First-principles data

r2SCAN run on LiSbO3 (R-3) finished: lattice constant a = 5.211 Å, lattice constant c = 14.44 Å, density = 5.186 g/cm³, mean distance to the nearest neighbour = 1.994 Å, shortest distance between two atoms = 1.978 Å; vs lab value: c = 14.57 Å (powder)
PBEsol run on ordered Ge1.5Si1.5N4 (R-3m), Si_{Ge}^× defect (4-fold site), 28-site supercell, all Δμ = 0 relative to the elemental phases (remark: doubtful: it includes the strain energy of another functional's geometry) finished: formation energy = -1.82 eV
AM05 run on ordered Ga0.75Al0.25N (P3m1), (11-20) surface plane, film thickness 7.9 Å (remark: doubtful: it includes the strain energy of another functional's geometry) finished: surface energy = 2.00 J/m²
PET-OMAD-S+D3(BJ) (machine-learned potential) run on In6P3SbAs2 (P31m) finished: volume = 26.9 Å³ per atom
PBEsol run on LaSbTe (P4/nmm) finished: formation energy = -1.30 eV per atom
rSCAN run on HfO2 (Pbca), (001) surface, 15.3 Å film (remark: doubtful: it includes the strain energy of another functional's geometry) finished: surface energy = 1.87 J/m²
r²SCAN+D3(BJ)-ATM run on Hf3SSe5 (Cm) (remark: doubtful) finished: electron effective mass = 0.47 electron masses
PBEsol run on Al2 La1 O6 Y1 (R32), V_{O}^× defect (5-fold site), 40-site supercell, all Δμ = 0 relative to the elemental phases (remark: doubtful: it includes the strain energy of another functional's geometry) finished: formation energy = 6.63 eV
PET-OMat-S (machine-learned potential) run on ordered W0.8Mo0.2 (R-3m), (0001) surface plane, film thickness 13.7 Å finished: surface energy = 3.59 J/m²
r²SCAN+rVV10 run on Al4 Ni1 Zn1 (I422), (100) surface plane, film thickness 15.1 Å finished: calculated band gap = 0.00 eV
r2SCAN run on ordered Ta0.2Nb0.8N (P-6m2), V_{Nb}^× defect (site 1 of 2), supercell size: 40 atoms finished: mean outward shift of the defect site's first shell of neighbours = 0.077 Å, largest shift of a host atom = 0.159 Å
PBE run on B6 Mg3 Ni18 Pt2 (Immm), closely spaced dopants (remark: doubtful: it includes the strain energy of another functional's geometry) finished: interaction energy of the pair (negative for attraction) = 0.227 eV
optB88-vdW run on Mo3 Re1 S8 (Pmm2) finished: density of states within about 0.4 eV of the Fermi level = 0.287 states/eV per atom
PBE run on orthorhombic NiGe (Pnma) (remark: doubtful: it includes the strain energy of another functional's geometry) finished: formation energy = -0.30 eV per atom
SevenNet-0 (machine-learned potential) run on Mg1 O3 Zn2 (Imm2), (010) surface plane, film thickness 9.7 Å finished: surface energy = 0.92 J/m²
PBE+D3(BJ) run on Mo1 S2 Se2 Ti1 (P-6m2) finished: density of states within about 0.4 eV of the Fermi level = 0.388 states/eV per atom
PBE+D3(BJ) run on NbSe2 (P63/mmc), neutral Se vacancy (site 2 of 2), 36-atom cell finished: mean outward shift of the defect site's first shell of neighbours = 0.250 Å, largest shift of a host atom = 0.522 Å
SCAN run on Ag6 Sn1 Zn1 (Pmm2), V_{Sn}^× defect, 32-site supercell, all Δμ = 0 relative to the elemental phases (remark: doubtful: it includes the strain energy of another functional's geometry) finished: formation energy = 0.68 eV
PET-MAD-S 1.6 (machine-learned potential) run on Ag1 In1 (P3m1), (11-20) surface plane, film thickness 6.5 Å finished: surface energy = 0.52 J/m²
TPSS run on In2 S4 Zn1 (I-4), Sn_{In} defect (site 1 of 2), dopant: Sn, 25% finished: calculated widest gap near the Fermi level = 1.015 eV, calculated gap between filled and empty levels = 0.000 eV; vs lab value: undoped In2 S4 Zn1 (phase not stated): band gap 2.29 eV
r2SCAN run on CrB-type VB (Cmcm), (001) surface, 5.9 Å film finished: density of states within about 0.2 eV of the Fermi level = 0.450 states/eV per atom
PBE run on Ge1 Pd6 Si2 (P3) finished: lattice constant a = 6.638 Å, lattice constant c = 3.482 Å
r2SCAN run on Mo3 Nb1 S8 (Pmm2), V_{S}^× defect (site 2 of 4), 24-site supercell, all Δμ = 0 relative to the elemental phases (remark: doubtful: it includes the strain energy of another functional's geometry) finished: formation energy = 3.19 eV
PBEsol run on MoSi2-type Zr2Pd, (100) surface plane, film thickness 6.6 Å finished: work function = 3.48 eV